DFT results

Q: What does DFT-PBEsol give for SrIr₃Ga₂ [P6/mmm] (+2.25% shear strain between [1-100] and [11-20])?
A: The computed E_g is 0.00 eV.

Q: What does DFT-PBEsol give for Zr₅Ni₃ [P4/mmm]?
A: The computed E_g is 0.00 eV.

Task: estimate the DFT (r2SCAN) result for ZrC12 [Fm-3m] (on the lattice of ZrB12).
Answer: computed E_g 0.00 eV

Q: What does DFT (r2SCAN) give for Sr₃WO₆ [Fm3̄m] (on the lattice of Ba3WO6)?
A: The computed E_g is 3.01 eV.

Task: estimate the DFT-PBEsol result for C₆H₂₈N₆S₆Pb₂ [P1̄].
Answer: computed E_g 1.78 eV

Task: estimate the hybrid DFT (HSE06) result for Ti₄Nb₄W₄CoCu₃ [P4̄3m].
Answer: computed E_g 0.00 eV

Q: What does HSE06+D3 give for CSe [Pnma]?
A: The computed E_g is 4.19 eV.

Q: What does hybrid DFT (HSE06) give for MgAl₁₀O₁₆ [R3m]?
A: The computed E_g is 6.59 eV.

Q: What does DFT (LDA) give for TaNb₃Mo₃Al [R3] (+1.5% biaxial strain in the (11-20) plane)?
A: The computed E_g is 0.00 eV.

Q: What does DFT (LDA) give for TiPtNi₂Si₄ [Pm] (-3% uniaxial strain along [001])?
A: The computed E_g is 0.00 eV.

Q: What does TPSS give for Hf₄NbC₄ [I4/m]?
A: The computed E_g is 0.00 eV.

Task: estimate the hybrid DFT (HSE06) result for Zr₃GeO₈ [I4̄2m] (-1.6% uniaxial strain along [001]).
Answer: computed E_g 5.71 eV

Task: estimate the HSEsol result for ordered Hg₀.₅Mg₀.₅Se₀.₅Te₀.₅ [R3m].
Answer: computed E_g 0.63 eV

Q: What does HSE06+D3(BJ) give for UO2Br [Cmcm] (+1.6% uniaxial strain along [100])?
A: The computed E_g is 2.38 eV.

Task: estimate the HSE06+D3(BJ) result for C₈H₆N₂O₂Te₄ [P1̄] (+3% biaxial strain in the (010) plane).
Answer: computed E_g 0.27 eV

Q: What does hybrid DFT (HSE06) give for SrCu₃Ge₄O₁₂ [Im3̄] (-1% biaxial strain in the (001) plane)?
A: The computed E_g is 3.83 eV.

Q: What does PBEsol+SOC give for GdCu₂O₄ [I4₁/a]?
A: The computed E_g is 0.00 eV.

Task: estimate the hybrid DFT (HSE06) result for Na₅CuAs₂ [R3̄m].
Answer: computed E_g 0.97 eV

Task: estimate the hybrid DFT (HSE06) result for BaScCuSe₃ [Cmcm] (+3% uniaxial strain along [100]).
Answer: computed E_g 1.62 eV

Q: What does hybrid DFT (HSE06) give for PbCu₂O₂ [I4₁/amd]?
A: The computed E_g is 1.71 eV.
In experiments on PbCu2O2 (C2/c), the band gap is 1.7 eV (powder, optical measurement).

Q: What does DFT-PBEsol give for ZrMoSi [Pnma] (+1% biaxial strain in the (100) plane)?
A: The computed E_g is 0.00 eV.

Q: What does hybrid DFT (HSE06) give for Mo₄Rh₈Co₃Ru [Cm]?
A: The computed E_g is 0.00 eV.

Task: estimate the hybrid DFT (HSE06) result for ordered Ta₀.₅Nb₀.₅Co₂ [P3̄m1].
Answer: computed E_g 0.00 eV

Task: estimate the rSCAN result for RhPd₂Pt₂ [C2/m].
Answer: computed E_g 0.00 eV

Q: What does PBEsol+DMFT give for Sr3Fe2O4Br2 [I4/mmm] (on the lattice of Sr3Fe2O4Cl2)?
A: The computed E_g is 2.04 eV.

Q: What does revPBE0 give for BrI [Cmcm] (-3% biaxial strain in the (001) plane)?
A: The computed E_g is 2.95 eV.

Q: What does hybrid DFT (HSE06) give for W₂MoSiC₄ [P3m1]?
A: The computed E_g is 0.00 eV.

Q: What does OFR2 give for ZnPb4Se2Te3 [C2/m] (on the lattice of ZnHg4Se2Te3)?
A: The computed E_g is 0.00 eV.

Task: estimate the MGGAC result for HgInTeI [P3m1].
Answer: computed E_g 1.77 eV

Task: estimate the DFT (r2SCAN) result for VCo₃ [P6₃/mmc].
Answer: computed E_g 0.00 eV

Q: What does hybrid DFT (HSE06) give for C10H8I2N2Pt [C2/c]?
A: The computed E_g is 2.48 eV.

Q: What does r²SCAN+D3(BJ) give for Ga₂Al₄Sb₅As [Cm]?
A: The computed E_g is 0.83 eV.